DFT results

We ran DFT-r2SCAN on monoclinic K2TiO2(O2) in C2/c, no. 15 and found that its heat of formation is -2.26 eV per atom. When hexagonal LiYGe in P-62m, no. 189 is calculated with DFT-r2SCAN, the shear elastic modulus is 52 GPa and the Young's modulus E is 122 GPa. When α-AlF3 in R-3c is calculated with DFT-r2SCAN, the elongation of the equilibrium crystal shape is 1.02, the flatness of the crystal's equilibrium form is 1, the surface area fraction of the dominant form on the equilibrium crystal shape is 28 %, the surface energy weighted by Wulff facet area fractions is 1.11 J/m², the ΔEf (5 nm particle) is -3.777 eV per atom and the equilibrium crystal shape (ECS) sphericity Ψ is 0.96. When orthorhombic Li5V12O30 in Amm2, no. 38 is calculated with DFT-r2SCAN (remark: the magnetic order is undecided), the largest local moment is 0.36 Bohr magnetons, the μ0M is 0.06 T and the E(lowest non-FM order) − E(FM) is -4 meV per magnetic atom. We ran DFT-r2SCAN on orthorhombic CaMgS2 in Pmma, no. 51 and found that its effective static dielectric constant seen by a point charge is 14.3. Experimentally, GeS (Pnma) has a smallest direct gap of 1.6 eV (single crystal, room-temperature absorption). Experimentally, GeS (orthorhombic layered, Pnma) has a band gap of 1.69 eV (80 K, optical absorption). We ran DFT-HSE06 on tetragonal GeS in I4/m, no. 87 and found that its calculated direct band gap is 1.62 eV and its calculated band gap including spin-orbit coupling is 0.84 eV. When V_{Na} in monoclinic Na3Cd2SbO6 in C2/m, no. 12 is calculated with r2SCAN, against HSE06's band edges, the defect acceptor level above the valence band edge is 0.92 eV and the min(ET − EV, EC − ET) for the deepest defect level is 0.92 eV. We ran DFT-r2SCAN on monoclinic Lu16Zr15O51(PO4)N in Pm, no. 6 and found that its mass density is 6.17 g/cm3, its E_compound − E_competing phases is 145 meV per atom and its cohesive energy Ec is 7.22 eV per atom. We ran DFT-r2SCAN on trigonal Hf2Zr5InC6Sb in P3m1, no. 156 and found that its mass density is 8.23 g/cm3, its cohesive energy Ec is 7.02 eV per atom and its DOS(EF) is 0.259 per eV per atom. When BaZrOs3PtAl3 in Pmmn is calculated with DFT-r2SCAN, the shear elastic modulus is 41 GPa and the Young's modulus E is 100 GPa. When rhombohedral KAlTi2N4 in R-3m, no. 166 is calculated with r2SCAN+rVV10, the surface energy weighted by Wulff facet area fractions is 1.11 J/m², the surface area fraction of the dominant form on the equilibrium crystal shape is 67 %, the flatness of the crystal's equilibrium form is 1.37, the elongation of the equilibrium crystal shape is 1, the equilibrium crystal shape (ECS) sphericity Ψ is 0.84 and the ΔEf (5 nm particle) is -1.350 eV per atom. We ran DFT-r2SCAN on AlNbO3 in P21 and found that its mass density is 5.16 g/cm3, its E_compound − E_competing phases is 29 meV per atom and its cohesive energy Ec is 6.63 eV per atom.